Calculated properties

ordered Cd0.2Zn0.8O (I-4m2) by HSE -> calculated bandgap 1.90 eV
acanthite silver sulfide by DFT-LDA -> atomic volume 17.7 Å³ per atom [experiment: volume 18.90 Å³/atom (diffraction)]